crystal & symmetry & case & observed & theory & average volume per atom [A^3/atom] \\
\hline
Ge$_3$P$_4$ & P31c, No. 159 & - & - & DFT (LDA) & 21 \\
PZT 50/50 & Pmm2, No. 25 & -1.5% biaxial strain parallel to (001) & - & DFT-PBEsol & 14 \\
gamma-Zn$_3$P$_2$O$_8$ & - & +1% [010] uniaxial strain & unstrained Zn3P2O8 (C2/c): volume = 12.80 Å³/atom (diffraction) & DFT (LDA) & 12 \\
SnMoS$_4$ & P2/m, No. 10 & - & - & rev-vdW-DF2 & 21 \\
TaNbN$_2$ & P$\bar{6}$, No. 174 & -2.4% biaxial strain parallel to (0001) & - & DFT-PBE & 11 \\
HfNbSn$_2$O$_8$ & P$\bar{4}$m2, No. 115 & - & - & MACE-MPA-0 (machine-learned potential) & 12 \\
InCuO & P4$_3$22, No. 95 & - & - & DFT (r2SCAN) & 18 \\
NaMnAs & P4/nmm, No. 129 & - & volume = 20.87 Å³/atom (diffraction) & DFT-PBE & 20 \\
WSeTe & P3m1, No. 156 & -3.6% biaxial strain parallel to (0001) & - & rev-vdW-DF2 & 22 \\
Ca$_2$OS & P$\bar{4}$m2, No. 115 & - & - & rev-vdW-DF2 & 17 \\
Cs$_2$SnCdCl$_6$ & P4/mmm, No. 123 & 8 GPa & - & DFT (LDA) & 25 \\
TiHfS$_4$ & Cmmm, No. 65 & - & - & PET-OMAD-S (machine-learned potential) & 20 \\
Hg$_6$SeTe$_5$ & Cmmm, No. 65 & - & - & PET-MAD-S 1.6 (machine-learned potential) & 28 \\
Tl3SbBr6 & Fm-3m & at 6 GPa & - & PET-OMat-S (machine-learned potential) & 33 \\
In5GaN6 & Cm & -1.6% uniaxial strain along [001] & - & GFN1-xTB (tight binding) & 16 \\
Sc$_7$InN$_8$ & P2/m, No. 10 & - & - & PET-OMAD-S (machine-learned potential) & 11 \\
CsSrWNbO$_6$ & F$\bar{4}$3m, No. 216 & - & - & SevenNet-l3i5 (machine-learned potential) & 14 \\
Y$_3$Pt$_2$Ga$_9$ & Immm, No. 71 & -0.5% biaxial strain parallel to (100) & - & PET-MAD-S 1.6 (machine-learned potential) & 18 \\
Cu$_4$SeTe$_3$ & P4mm, No. 99 & - & - & vdW-DF-cx & 21 \\
B2 ZrRu & Pm-3m & - & volume = 17.16 Å³/atom (diffraction) & DFT (r2SCAN) & 17 \\
CrFeCl$_4$ & Cm, No. 8 & +1.2% biaxial strain parallel to (001) & - & rev-vdW-DF2 & 21 \\
GeSnSeTe & P4/mmm, No. 123 & - & - & vdW-DF-cx & 27 \\
SnSi$_2$O$_6$ & C222, No. 21 & 12 GPa & - & DFT (LDA) & 10 \\
zinc-blende mercury telluride & - & -1.6% [110] uniaxial strain & unstrained HgTe (F-43m): volume = 33.70 Å³/atom (diffraction) & DFT-PBE & 37 \\